Kr in P6₃/mmc, hexagonal was studied in PET-OMat-S+D3(BJ) (machine-learned potential) (remark: without LO-TO splitting), where its highest Γ-point phonon frequency equals 40 cm^-1.
MgZn2WP4 in I-42m was studied in GGA-PBEsol, where its min. optical phonon freq. at Γ (imag. as negative) equals 65.13 cm^-1.
ScTa₂ intermetallic in Fd-3m, cubic was studied in GGA-PBEsol, where its E_f equals 0.23 eV atom⁻¹.
the barium aluminum oxide BaAl₂O₄ in C2, monoclinic was studied in GGA-PBEsol, where its theoretical band-gap energy equals 3.97 eV. Measurements on BaAl2O4 (P63) find an optical gap of 6.5 eV (roughly, at 10 K, by ultraviolet excitation spectroscopy, on a powder).
the barium platinum tin germanide BaPtSnGe₂ in Fmm2, orthorhombic was studied in GGA-PBEsol (remark: doubtful: the average over energy may be far from the value at the Fermi level itself, and can even change the other way), where its DOS within ~0.4 eV of E_F equals 0.345 states/eV per atom.
Within HSE, Ge₅SSe₂Te₂ in Cm, monoclinic is found to have a theoretical band-gap energy of 0.67 eV.
Within HSE, Rb2LiAlF6 in P-3m1 (-3% biaxial strain in the (11-20) plane) is found to have a theoretical band-gap energy of 9.41 eV.
Within HSEsol, Ca₂MgPd₂ intermetallic in Immm, orthorhombic is found to have a cell volume per atom of 22.3 Å³ per atom.
Within HSE, AlIn₂Se₂O₂ in C2/m, monoclinic is found to have a DOS within ~0.2 eV of E_F of 0.218 states/eV per atom.
Within HSE, In₃GaGe₄O₁₄ in R-3m, rhombohedral is found to have a maximum zone-centre phonon frequency ω_max of the modelled cell of 851.2 cm^-1.
Within MACE-MPA-0 (machine-learned potential), the zirconium niobium titanium nitride Zr₃Nb₂TiN₆ in P3m1, trigonal is found to have an elastic constant C44 of 140.5 GPa, a ν_VRH of 0.257, a polycrystalline longitudinal elastic wave velocity v_l of 8.275 km s⁻¹, a transverse acoustic velocity v_T in polycrystalline form of 4.733 km s⁻¹ and a Debye temperature derived from elastic moduli of 698.7 K.
Cs₂SI₄ in I4/mmm, tetragonal was studied in r2SCAN+D4, where its static ε_r equals 7.7.
the indium aluminum phosphide In₂AlP₃ in Cm, monoclinic was studied in LDA (remark: doubtful: it includes the strain energy of another functional's geometry), where its E_f equals -0.07 eV atom⁻¹.
Ba₂AlO₃Cl in P4/nmm, tetragonal was studied in BEEF-vdW, where its cell volume per atom equals 18.0 Å³ per atom.
Within r²SCAN, Al₃PAsSb in C222, orthorhombic (-3% [010] uniaxial strain) is found to have a strain energy of 4.902 meV/atom and a uniaxial stress σ (positive in tension) of -2.092 GPa.
the strontium hafnium oxide SrHfO₃ in R-3, rhombohedral was studied in LDA, where its theoretical band-gap energy equals 4.52 eV. When SrHfO3 (cubic perovskite, Pm-3m) is measured, the band gap is 6.1 eV.
Within PET-OMat-S (machine-learned potential), Y3ScAu4 in P4/mmm is found to have an elastic constant C44 of 30.73 GPa, a ν_VRH of 0.367, a polycrystalline longitudinal elastic wave velocity v_l of 3.420 km s⁻¹, a transverse acoustic velocity v_T in polycrystalline form of 1.565 km s⁻¹ and a Debye temperature derived from elastic moduli of 186.2 K.
C4Nb5Mo3 in Cm was studied in BEEF-vdW, where its cell volume per atom equals 13.6 Å³ per atom.
In2Ga2AlP5 in R3m was studied in PET-OMAD-S (machine-learned potential), where its Hill shear modulus equals 35.66 GPa, its VRH Young's modulus equals 91.93 GPa, its elastic constant C11 equals 125.9 GPa, its elastic constant C12 equals 48.59 GPa, its elastic constant C13 equals 40.72 GPa and its elastic constant C33 equals 141.6 GPa.
the sodium lanthanum lithium chloride NaLaLi₂Cl₆ in R3, rhombohedral was studied in PET-OMAD-S (machine-learned potential), where its K_0 equals 26 GPa.
In3GaAl2N6 in P3m1 was studied in r²SCAN, where its theoretical direct gap E_g,dir equals 0.837 eV.
Within HSE, the strontium calcium sulfide SrCaS₂ in P4/mmm, tetragonal (+3% (001) biaxial strain) is found to have a theoretical band-gap energy of 3.46 eV.
the manganese aluminum fluoride MnAlF₅ in Immm, orthorhombic (+2.4% (100) biaxial strain, out-of-plane dimension fixed) was studied in DD-r2SCANH, where its magnetization M equals 0.71 Bohr magnetons per atom.
ZnTiGa₂ intermetallic in P4/mmm, tetragonal was studied in GGA-PBEsol, where its E_f equals -0.43 eV atom⁻¹.
Within GGA-PBEsol, AgCu₂AsTe₄ in I-42m, tetragonal (-1.6% (001) biaxial strain) is found to have a min. optical phonon freq. at Γ (imag. as negative) of 38.36 cm^-1.
MgAg₂Cu intermetallic in I4/mmm, tetragonal was studied in HSE, where its cell volume per atom equals 16.4 Å³ per atom.
the calcium titanium fluoride CaTiF₆ in Fm-3m, cubic was studied in GGA-PBEsol, where its cell volume per atom equals 17.4 Å³ per atom. In the lab, CaTiF6 (R-3m) shows a volume of 16.99 Å³/atom (diffraction).
Within GGA-PBEsol, WVGeSi3 in Amm2 is found to have a DOS within ~0.2 eV of E_F of 0.337 states/eV per atom, a Hill shear modulus of 160.1 GPa, a VRH Young's modulus of 378.5 GPa, a Drude ħω_p (rms average over x, y and z) of 3.706 eV, a direction-averaged ρλ of 16.94 10⁻¹⁶ Ω m² and a ν_VRH of 0.182.
Within BLYP, TiPtPdZn intermetallic in I-4m2, tetragonal is found to have an E_f of -0.70 eV atom⁻¹.
the lithium thallium sulfide LiTlS₂ in P-4m2, tetragonal was studied in LDA, where its theoretical direct gap E_g,dir equals 0.752 eV.
KB₂AsO₆ in R-3, rhombohedral was studied in SevenNet-l3i5 (machine-learned potential), where its min. optical phonon freq. at Γ (imag. as negative) equals 116.6 cm^-1.
Within GGA-PBEsol, BaSeO3 in P21/m is found to have a min. optical phonon freq. at Γ (imag. as negative) of 67.59 cm^-1.